Calculated properties

When Na4Ga3Ge3O12(OH) (R3c) is calculated with HSE06 hybrid DFT, the calculated Eg is 4.89 eV.
When P2SnZn (chalcopyrite, I-42d) is measured, the band gap is 1.6 eV. When P2SnZn (Cm, #8) is calculated with r2SCAN meta-GGA, the calculated Eg is 0.76 eV.
Measurements on BiKO3 (phase not stated) find a band gap of 2.04 eV. When BiKO3 (R-3c, #167) is calculated with HSE06 hybrid DFT, the calculated Eg is 2.79 eV.
We ran HSEsol on La6Zn2O6Te2Se3 (I-4m2) and found that its calculated Eg is 2.28 eV.
We ran r2SCAN meta-GGA on O2Y3 (P6_3/mmc, #194) and found that its calculated Eg is 0.00 eV.
When Bi7ILa7O32Tb (P1, #1) is calculated with HSE06 hybrid DFT (remark: 4f levels left out), the calculated Eg is 1.44 eV.
Experimentally, ZrS2 (phase not stated) has a band gap of 1.68 eV (single crystal, 298 K, indirect, E perpendicular to c, optical transmission). We ran HSEsol on ZrS2 (Pnnm) and found that its calculated Eg is 1.14 eV.
When Ag6GeO8S (I4_1/amd, #141) is calculated with HSE06 hybrid DFT, the calculated Eg is 0.88 eV.